DFT results

1. AlB2-type TiB2 (P6/mmm), +2.4% uniaxial strain along [11-20]: GGA-PBEsol volume 8.5 Å³ per atom [experiment: unstrained TiB2 (P6/mmm): volume 8.59 Å³/atom (diffraction)]
2. rhombohedral C4 Cl3 Co1 O4 Si1 (#146): LDA volume 17.1 Å³ per atom
3. hexagonal As1 C2 Mn4 Ni1 (#187): HSE (remark: doubtful) volume 12.1 Å³ per atom
4. rhombohedral P3 Rb1 Zn4 (#166): PBEsol+D3(BJ) volume 19.3 Å³ per atom [experiment: P3 Rb1 Zn4 (P4/mmm): volume 20.74 Å³/atom (200 K, diffraction)]
5. triclinic C26H18Se2 (#2): HSE06+D3 volume 10.7 Å³ per atom [experiment: volume 11.06 Å³/atom (292 K, diffraction)]
6. orthorhombic Ca4 N2 Se1 (#63), at 5 gigapascals: SevenNet-0 (machine-learned potential) volume 18.7 Å³ per atom
7. rhombohedral ordered PbS0.4Se0.2Te0.4 (#166): PET-MAD-S 1.6 (machine-learned potential) volume 30.5 Å³ per atom
8. cubic Fe1 Ga1 (#221): GGA-PBEsol volume 11.6 Å³ per atom [experiment: Fe1 Ga1 (R-3m): volume 13.33 Å³/atom (diffraction)]
9. SnPt2Se6 (C2/m), -1% uniaxial strain along [010]: PET-MAD-S 1.6+D3(BJ) (machine-learned potential) volume 23.3 Å³ per atom
10. orthorhombic Au2 Ca2 Mg1 (#71): GGA-PBEsol volume 23.8 Å³ per atom
11. ZrW2O8 (P-3m1): rev-vdW-DF2 volume 16.3 Å³ per atom [experiment: ZrW2O8 (P213): volume 17.44 Å³/atom (diffraction)]
12. Y7Ni2TeSe (Imm2), -0.5% uniaxial strain along [001]: MACE-MPA-0 (machine-learned potential) volume 25.6 Å³ per atom